{"formula": "ordered Hf0.25Zr0.75C", "sg": "No. 123", "case": "biaxial ε_∥ = -1%, (001) plane", "xc": "PBEsol", "a-axis length [angstrom]": 3.258, "unit cell dimension c [angstrom]": 9.350, "D_calc [g/cm3]": 8.367, "nearest-neighbor distance averaged over all atoms [angstrom]": 2.304, "shortest C–neighbor distance in the first coordination shell [angstrom]": 2.304, "distance from carbon to the furthest atom in its first coordination sphere [angstrom]": 2.356}
{"formula": "ordered In0.5Ga0.5Se", "sg": "No. 156", "case": "biaxial ε_∥ = -0.75%, (0001) plane", "xc": "r2SCAN+D3(BJ)", "a-axis length [angstrom]": 3.851, "unit cell dimension c [angstrom]": 33.29, "D_calc [g/cm3]": 5.322, "nearest-neighbor distance averaged over all atoms [angstrom]": 2.540, "shortest Se–neighbor distance in the first coordination shell [angstrom]": 2.485, "distance from selenium to the furthest atom in its first coordination sphere [angstrom]": 2.607}
{"formula": "K3S2O", "sg": "P3", "case": "+1.6% biaxial strain in the (0001) plane", "xc": "PBE", "a-axis length [angstrom]": 8.387, "unit cell dimension c [angstrom]": 5.472, "D_calc [g/cm3]": 1.967, "nearest-neighbor distance averaged over all atoms [angstrom]": 2.290, "shortest K–neighbor distance in the first coordination shell [angstrom]": 2.689, "distance from potassium to the furthest atom in its first coordination sphere [angstrom]": 2.765}
{"formula": "AgSnF6", "sg": "P-1", "case": "-3% biaxial strain in the (001) plane", "xc": "LDA", "a-axis length [angstrom]": 4.741, "unit-cell edge length b [angstrom]": 4.860, "unit cell dimension c [angstrom]": 5.678, "D_calc [g/cm3]": 5.454, "nearest-neighbor distance averaged over all atoms [angstrom]": 1.984, "shortest Ag–neighbor distance in the first coordination shell [angstrom]": 2.070, "observed": "AgSnF6 (P-1): a = 5.204, b = 5.253, c = 5.632 Å (powder, on the paper's own axes)"}
{"formula": "SnSi2O6", "sg": "No. 5", "case": "at a pressure of 6 GPa", "xc": "r²SCAN", "a-axis length [angstrom]": 8.652, "unit-cell edge length b [angstrom]": 4.609, "unit cell dimension c [angstrom]": 5.522, "D_calc [g/cm3]": 4.086, "nearest-neighbor distance averaged over all atoms [angstrom]": 1.646, "shortest Si–neighbor distance in the first coordination shell [angstrom]": 1.602}
{"formula": "GeSiN2O", "sg": "No. 8", "case": "biaxial ε_∥ = -3.6%, (001) plane", "xc": "PBEsol", "a-axis length [angstrom]": 9.827, "unit-cell edge length b [angstrom]": 2.877, "unit cell dimension c [angstrom]": 4.831, "D_calc [g/cm3]": 3.935, "nearest-neighbor distance averaged over all atoms [angstrom]": 1.695, "distance from germanium to the furthest atom in its first coordination sphere [angstrom]": 1.831}
{"formula": "ZrCo2Si2", "sg": "No. 139", "xc": "PBEsol", "a-axis length [angstrom]": 3.709, "unit cell dimension c [angstrom]": 9.604, "D_calc [g/cm3]": 6.666, "nearest-neighbor distance averaged over all atoms [angstrom]": 2.355, "shortest Zr–neighbor distance in the first coordination shell [angstrom]": 2.872, "distance from zirconium to the furthest atom in its first coordination sphere [angstrom]": 3.034}
{"formula": "CrKAs2S7", "sg": "No. 5", "case": "biaxial ε_∥ = +0.8%, (001) plane", "xc": "PBEsol", "a-axis length [angstrom]": 8.931, "unit-cell edge length b [angstrom]": 9.876, "unit cell dimension c [angstrom]": 6.308, "D_calc [g/cm3]": 2.808, "nearest-neighbor distance averaged over all atoms [angstrom]": 2.306, "shortest S–neighbor distance in the first coordination shell [angstrom]": 2.166}
{"formula": "Ga3CoGd8", "sg": "No. 186", "xc": "PBE+U", "a-axis length [angstrom]": 10.17, "unit cell dimension c [angstrom]": 7.087}
{"formula": "Ba2PbSnO6", "sg": "P4/mmm", "case": "-1.5% biaxial strain in the (001) plane", "xc": "PBEsol", "a-axis length [angstrom]": 5.869, "unit cell dimension c [angstrom]": 4.250, "D_calc [g/cm3]": 7.901, "nearest-neighbor distance averaged over all atoms [angstrom]": 2.238, "shortest Sn–neighbor distance in the first coordination shell [angstrom]": 2.027, "distance from tin to the furthest atom in its first coordination sphere [angstrom]": 2.125}
{"formula": "V3Mn3Sn2", "sg": "Pm", "case": "+2% uniaxial strain along [010]", "xc": "PBEsol", "remark": "doubtful", "a-axis length [angstrom]": 5.318, "unit-cell edge length b [angstrom]": 4.348, "unit cell dimension c [angstrom]": 5.390, "D_calc [g/cm3]": 8.149, "nearest-neighbor distance averaged over all atoms [angstrom]": 2.413, "shortest V–neighbor distance in the first coordination shell [angstrom]": 2.261}
{"formula": "LuMn3Ni4O12", "sg": "Im-3", "xc": "PBE+U", "a-axis length [angstrom]": 7.345}
{"formula": "BiSb", "sg": "No. 11", "xc": "PBE", "a-axis length [angstrom]": 4.757, "unit-cell edge length b [angstrom]": 4.472, "unit cell dimension c [angstrom]": 6.524, "D_calc [g/cm3]": 7.941, "nearest-neighbor distance averaged over all atoms [angstrom]": 2.991, "angle between the a and c axes of the conventional cell [°]": 94.72, "observed": "BiSb (R-3m): density = 8.392 g/cm³ (284.15 K, specific gravity of Bi-Sb alloy)"}
{"formula": "NbHf5N6", "sg": "No. 164", "xc": "r²SCAN", "a-axis length [angstrom]": 3.181, "unit cell dimension c [angstrom]": 15.57, "D_calc [g/cm3]": 13.02, "nearest-neighbor distance averaged over all atoms [angstrom]": 2.237, "shortest N–neighbor distance in the first coordination shell [angstrom]": 2.200, "distance from nitrogen to the furthest atom in its first coordination sphere [angstrom]": 2.265}
{"formula": "spinel Al2MgS4", "xc": "PBEsol", "a-axis length [angstrom]": 10.16, "D_calc [g/cm3]": 2.614, "nearest-neighbor distance averaged over all atoms [angstrom]": 2.415, "shortest Al–neighbor distance in the first coordination shell [angstrom]": 2.425, "distance from aluminum to the furthest atom in its first coordination sphere [angstrom]": 2.425}
{"formula": "NiPS3", "sg": "C2/m", "case": "-0.5% uniaxial strain along [100]", "xc": "PBE+D3(BJ)", "a-axis length [angstrom]": 5.720, "unit-cell edge length b [angstrom]": 9.973, "unit cell dimension c [angstrom]": 6.444, "D_calc [g/cm3]": 3.510, "nearest-neighbor distance averaged over all atoms [angstrom]": 2.110, "shortest S–neighbor distance in the first coordination shell [angstrom]": 2.038, "observed": "NiPS3 (monoclinic layered, C2/m): a = 5.815, b = 10.087, c = 6.627 Å (powder XRD, on the paper's own axes)"}
{"formula": "Sn3Si7", "sg": "I-4m2", "case": "-1.5% uniaxial strain along [001]", "xc": "r²SCAN", "a-axis length [angstrom]": 4.075, "unit cell dimension c [angstrom]": 28.71, "D_calc [g/cm3]": 3.851, "nearest-neighbor distance averaged over all atoms [angstrom]": 2.465, "shortest Si–neighbor distance in the first coordination shell [angstrom]": 2.400, "distance from silicon to the furthest atom in its first coordination sphere [angstrom]": 2.554}
{"formula": "Cd3CTe", "sg": "No. 47", "case": "at a pressure of 4 GPa", "xc": "PBE", "a-axis length [angstrom]": 3.706, "unit cell dimension c [angstrom]": 6.906, "D_calc [g/cm3]": 7.155, "nearest-neighbor distance averaged over all atoms [angstrom]": 2.406, "dilatation ΔV/V [%]": -6.719}
{"formula": "V2MoNbO8", "sg": "No. 47", "xc": "PBE", "a-axis length [angstrom]": 2.927, "unit-cell edge length b [angstrom]": 6.671, "unit cell dimension c [angstrom]": 6.754, "D_calc [g/cm3]": 5.272, "nearest-neighbor distance averaged over all atoms [angstrom]": 1.977}
{"formula": "cassiterite (SnO2)", "xc": "r²SCAN", "a-axis length [angstrom]": 4.760, "unit cell dimension c [angstrom]": 3.201, "D_calc [g/cm3]": 6.902, "nearest-neighbor distance averaged over all atoms [angstrom]": 2.059, "observed": "a = 4.737, c = 3.185 Å (tetragonal), density = 6.95 g/cm³ (tetragonal, 293 K)"}
{"formula": "ordered Ta0.4Nb0.6N", "sg": "No. 12", "case": "at a pressure of 4 GPa", "xc": "r²SCAN", "a-axis length [angstrom]": 10.31, "unit-cell edge length b [angstrom]": 3.072, "unit cell dimension c [angstrom]": 7.839, "D_calc [g/cm3]": 11.10, "nearest-neighbor distance averaged over all atoms [angstrom]": 2.150, "shortest N–neighbor distance in the first coordination shell [angstrom]": 2.114}
{"formula": "ordered Ge0.5Si2.5N4", "sg": "No. 6", "case": "biaxial ε_∥ = -1.5%, (001) plane", "xc": "PBE", "a-axis length [angstrom]": 7.600, "unit-cell edge length b [angstrom]": 2.911, "unit cell dimension c [angstrom]": 7.778, "D_calc [g/cm3]": 3.594, "nearest-neighbor distance averaged over all atoms [angstrom]": 1.740, "shortest Si–neighbor distance in the first coordination shell [angstrom]": 1.724}
{"formula": "Zr2TiS6", "case": "sheet, in-plane uniaxial ε = +2.4%, ⊥ shortest lattice translation", "xc": "PBEsol", "a-axis length [angstrom]": 3.540, "unit-cell edge length b [angstrom]": 18.88, "nearest-neighbor distance averaged over all atoms [angstrom]": 2.482, "distance between the outermost atomic planes [angstrom]": 2.920, "shortest S–neighbor distance in the first coordination shell [angstrom]": 2.435, "distance from sulfur to the furthest atom in its first coordination sphere [angstrom]": 2.588}
{"formula": "Sn2FeNaO6", "sg": "No. 15", "case": "AFM, alternating (001) planes", "xc": "r²SCAN", "a-axis length [angstrom]": 11.47, "unit-cell edge length b [angstrom]": 8.983, "unit cell dimension c [angstrom]": 5.795, "D_calc [g/cm3]": 4.944, "nearest-neighbor distance averaged over all atoms [angstrom]": 2.018}
{"formula": "CuAu-ordered In0.5Ga0.5Sb", "xc": "PBEsol", "a-axis length [angstrom]": 4.461, "unit cell dimension c [angstrom]": 6.339, "D_calc [g/cm3]": 5.634, "nearest-neighbor distance averaged over all atoms [angstrom]": 2.706}
{"formula": "NbYO4", "sg": "No. 4", "case": "at a pressure of 1.5 GPa", "xc": "PBEsol", "a-axis length [angstrom]": 5.142, "unit-cell edge length b [angstrom]": 5.171, "unit cell dimension c [angstrom]": 5.305, "D_calc [g/cm3]": 5.842, "nearest-neighbor distance averaged over all atoms [angstrom]": 2.017, "shortest O–neighbor distance in the first coordination shell [angstrom]": 1.931, "observed": "NbYO4 (C2/c) at ambient pressure: density = 5.52 g/cm³"}
{"formula": "ScAlN2", "sg": "P3m1", "case": "at 16 GPa", "xc": "PBE", "a-axis length [angstrom]": 3.455, "unit cell dimension c [angstrom]": 4.268, "D_calc [g/cm3]": 3.762, "nearest-neighbor distance averaged over all atoms [angstrom]": 1.995, "shortest Sc–neighbor distance in the first coordination shell [angstrom]": 1.995, "distance from scandium to the furthest atom in its first coordination sphere [angstrom]": 2.133}
{"formula": "wurtzite SiC", "case": "biaxial ε_∥ = +1.5%, (0001) plane", "xc": "r²SCAN", "a-axis length [angstrom]": 3.121, "unit cell dimension c [angstrom]": 5.036, "D_calc [g/cm3]": 3.134, "nearest-neighbor distance averaged over all atoms [angstrom]": 1.900, "shortest C–neighbor distance in the first coordination shell [angstrom]": 1.900, "distance from carbon to the furthest atom in its first coordination sphere [angstrom]": 1.905, "observed": "unstrained SiC (2H wurtzite, P63mc): a = 3.079, c = 5.053 Å (single crystal, X-ray diffraction), density = 3.2 g/cm³ (single crystal, X-ray density, X-ray diffraction)"}
{"formula": "Janus SnSSe", "sg": "No. 156", "case": "biaxial ε_∥ = -2.4%, (0001) plane", "xc": "PBE+D3(BJ)", "a-axis length [angstrom]": 3.665, "unit cell dimension c [angstrom]": 6.039, "D_calc [g/cm3]": 5.432, "nearest-neighbor distance averaged over all atoms [angstrom]": 2.618, "shortest Sn–neighbor distance in the first coordination shell [angstrom]": 2.589, "distance from tin to the furthest atom in its first coordination sphere [angstrom]": 2.677}
{"formula": "PdNiSi2", "sg": "No. 4", "case": "biaxial ε_∥ = +4.5%, (100) plane", "xc": "r²SCAN", "a-axis length [angstrom]": 4.225, "unit-cell edge length b [angstrom]": 5.101, "unit cell dimension c [angstrom]": 4.874, "D_calc [g/cm3]": 7.005, "nearest-neighbor distance averaged over all atoms [angstrom]": 2.336, "ε_zz (z normal to the (100) plane) [%]": -5.545}
{"formula": "NbW3S4Te4", "sg": "No. 6", "case": "biaxial ε_∥ = -2.4%, (010) plane", "xc": "r2SCAN+D3(BJ)", "a-axis length [angstrom]": 5.984, "unit-cell edge length b [angstrom]": 3.334, "unit cell dimension c [angstrom]": 13.04, "D_calc [g/cm3]": 8.188, "nearest-neighbor distance averaged over all atoms [angstrom]": 2.530, "shortest Nb–neighbor distance in the first coordination shell [angstrom]": 2.412}
{"formula": "Ru3ZrC", "sg": "No. 221", "xc": "PBE", "a-axis length [angstrom]": 4.088, "D_calc [g/cm3]": 9.877, "nearest-neighbor distance averaged over all atoms [angstrom]": 2.213}